First-principles data

Pt3S4 (R-3m), (0001) surface / RPBE / ΔE_O (RPBE) 1.35 eV / adsorption energy of CO calculated with the RPBE functional -0.01 eV / O adsorption energy minus CO adsorption energy (RPBE) 1.36 eV
rhombohedral As2Ga2Mg (R-3m, no. 166), (10-14) surface / r²SCAN / workfunction 4.02 eV
tetragonal NTaTi (P4/nmm, no. 129) / r2SCAN+rVV10 / E_form -1.31 eV/atom
tetragonal MgN4Zr3 (I4/mmm, no. 139), (100) surface / r²SCAN (remark: on (100), with the saddle 0.53 eV below the gas) / dissociative adsorption barrier of gas-phase H2O (r2SCAN) 0.00 eV
Pb2ZrTiO6 (P4mm) / HSE / theoretical smallest valence-to-conduction band separation at the same k-point 3.94 eV
Y7RhZr8N16 (P-1) / r²SCAN / maximum local magnetic moment 1.48 μ_B / μ_0M 0.00 T / magnitude of the spin polarisation P at the Fermi energy 0.00 % / energy change from FM to the most stable non-FM ordering -5 meV per magnetic atom
Mg7Hg8CdO16 (C2/m) / B3LYP / average volume per atom 14.2 A^3/atom
tetragonal CoIr8 (I4/mmm, no. 139), (211) surface / r²SCAN / workfunction 4.99 eV
H4N2O3 phase II / the study of doping limits (r2SCAN+rVV10, against HSE06's band edges) / E_F − E_V at the p-type doping limit 2.32 eV
orthorhombic GaMn6V5 (Immm, no. 71), (001) surface / r²SCAN / γ_surf 1.95 J m⁻²
Gd12Nb3AsO28 (C2/m) / r²SCAN / average volume per atom 13.4 A^3/atom
rutile HfO2 (P42/mnm, no. 136) / B3LYP / theoretical smallest valence-to-conduction band separation at the same k-point 5.85 eV / volumetric mass density 9.06 g/cm3; vs observed: HfO2 (monoclinic, P21/c): smallest direct gap = 5.61 eV (powder, 300 K, diffuse reflectance); HfO2 (phase not stated): density = 10.1 g/cm³
sulphotsumoite (Bi3STe2) / HSE06 with spin-orbit coupling / k-space distance between the Weyl points nearest E_F (HSE06) 0.00 Å⁻¹ / log10 of the conduction electron concentration in cm⁻³ at 300 K (HSE06) 19.3
hexagonal Cd5Sn (P-6m2, no. 187) / r2SCAN+rVV10 (remark: with most of the surface rearranged) / elongation of the equilibrium crystal shape 1 / flatness of the Wulff polyhedron 1.19 / particle sphericity from the Wulff construction 0.95
tetragonal DyNi2P2 (I4/mmm, no. 139), (103) surface / PET-MAD, on structures that it relaxed and DFT didn't (remark: on (103), nearest to Ni) / dissociative adsorption energy of CH4 with fragments on neighboring sites, relaxed and evaluated with a machine-learned potential 0.79 eV
monoclinic S3Tm2 (P21/m, no. 11), Pb-on-Tm substitution / the study of a defect (r2SCAN, against HSE06's band edges) / formation energy of the defect with the Fermi level at mid-gap, under growth conditions that favour it 0.94 eV
orthorhombic S3SbSc (Pnma, no. 62) / HSE / theoretical smallest valence-to-conduction band separation at the same k-point 2.25 eV / theoretical SOC-corrected band gap 2.16 eV / volumetric mass density 3.68 g/cm3 / ΔE vs. competing phases -2 meV/atom
hexagonal Al2Pt3Sr (P6/mmm, no. 191), (11-21) surface / r²SCAN / workfunction 3.96 eV
monoclinic Cs7I24NaPd4 (Cm, no. 8) / HSEsol / magnetization M 0.00 μB per atom
MgZnTe2 (P-4m2), As on Te's site / r2SCAN+rVV10, against HSE06's band edges / acceptor charge transition level referenced to the VBM 0.73 eV / deepest defect transition level, from the nearer of the VBM and CBM 0.73 eV
monoclinic Al36ClCo12 (Cm, no. 8), non-spin-polarized / r²SCAN / average volume per atom 14.2 A^3/atom
orthorhombic Ag3Ir (Cmmm, no. 65) / r²SCAN (remark: the magnetic order is undecided) / maximum local magnetic moment 0.49 μ_B / μ_0M 0.08 T / magnitude of the spin polarisation P at the Fermi energy 1 % / energy change from FM to the most stable non-FM ordering 0.0 meV per magnetic atom
rhombohedral C2HfTi2 (R-3m, no. 166), neutral vacancy on the C sublattice / r²SCAN / ΔM_tot per vacancy 2.67 μ_B
monoclinic LaMo2O9Sb (C2/c, no. 15) / r²SCAN / compression modulus 42 GPa